compound; symmetry; case; functional; remark; ionization potential (IP) [eV]; lab value
(0001)-oriented α-quartz SiO2 surface; -; 5.5 Å slab; DFT (PBEsol); -; 8.3; SiO2 (amorphous): ionisation energy = 9.4 eV
(010)-oriented TiSnO4 surface; Cmmm, #65; 10.1 Å slab; rev-vdW-DF2; -; 7.3; -
(11-20)-oriented InGaAl2P4 surface; P3m1, #156; 9.8 Å slab; SCAN; -; 5.7; -
(100)-oriented orthorhombic ZnGeN2 surface; -; 13.8 Å slab; HSE06@PBE; -; 6.4; -
NaNbO3; R3c; (11-20) surface, 10.8 Å film; DFT (PBE); -; 6.5; -
(001)-oriented t-LaNbO4 surface; -; 14.7 Å slab; DFT (PBE); -; 6.9; -
(100)-oriented Ga2AlP3 surface; Imm2, #44; 7.7 Å slab; HSE06@PBE; -; 6.0; -
(11-20)-oriented GaAlO3 surface; R-3, #148; 9.8 Å slab; DFT (PBEsol); -; 7.1; -
Al5PAs4; I-4; (100) surface, 4.5 Å film; DFT (PBEsol); -; 5.6; -
PbSe; -; (110)-oriented film, thickness of about 9 Å, with substitution of the outermost Pb by Sn; DFT (PBEsol); -; 4.9; -
(110)-oriented GeSiO4 surface; C222_1, #20; 10.2 Å slab; DFT (PBE); -; 8.3; -
(100)-oriented CsBaI3 surface; Pnma, #62; 9.1 Å slab; DFT (PBEsol); -; 6.0; -
(110)-oriented B3 ZnO surface; -; 9.7 Å slab; DFT-LDA; -; 6.3; ZnO (P63mc): ionisation energy = 8 eV (approximate)
(010)-oriented MgV2O6 surface; C2/m, #12; 5.2 Å slab; DFT (PBE); -; 7.6; -
ilmenite-type ZnSnO3; R-3; (10-11) surface, 8.8 Å film; HSE06@PBE; -; 8.2; -
(100)-oriented CsInSe3 surface; P2_1/c, #14; 8.0 Å slab; DFT-LDA; -; 4.9; -
(11-20)-oriented CaAgAs surface; P6_3/mmc, #194; 11.1 Å slab; TPSS; -; 4.0; -
(110)-oriented zinc-blende ZnTe surface; -; 10.7 Å slab; HSE06@PBE; -; 5.6; ionisation energy = 5.76 eV ((110) face)
SnHfO3; -; atomically thin sheet; PBE0@PBE; -; 6.6; -
(100)-oriented t-HfO2 surface; -; 5.3 Å slab; LAK; -; 4.9; -
(110)-oriented In3PAs2 surface; C222_1, #20; 5.7 Å slab; TPSS; -; 4.7; -
(110)-oriented diamond-cubic Ge surface; -; H-terminated 4.0 Å slab; DFT (PBEsol); -; 4.9; -
SnGe3; P3m1; (11-20) surface, 6.3 Å film, hydrogen-capped; DFT (PBE); -; 5.0; -
(010)-oriented SnGeN2 surface; Ima2, #46; 11.7 Å slab; HSE06@PBE; -; 4.8; -
CsI3; Pnma; (001) surface, 10.5 Å film; DFT (PBEsol); -; 6.0; -
Ga2SeS; P-3m1; sheet, 2 layers; HSE06@PBE; -; 6.3; -
GeSe; -; sheet, under -1% of biaxial strain in its plane; PBE+D3(BJ); doubtful; 5.3; -
(010)-oriented Ga3AlPAs3 surface; Cm, #8; 4.0 Å slab; r2SCAN meta-GGA; -; 5.7; -
(100)-oriented In2SeS surface; Pmn2_1, #31; 4.1 Å slab; DFT (PBE); -; 5.6; -
(11-20)-oriented In2CTe surface; R3m, #160; 4.0 Å slab; PBE+D3(BJ); -; 5.0; -
skippenite (Bi2Se2Te); R-3m, #166; atomically thin sheet, layer number N = 1; HSE06@PBE; -; 6.2; -
Cd2As3I; C2/c; (001) surface, 11.7 Å film; revPBE; -; 4.7; -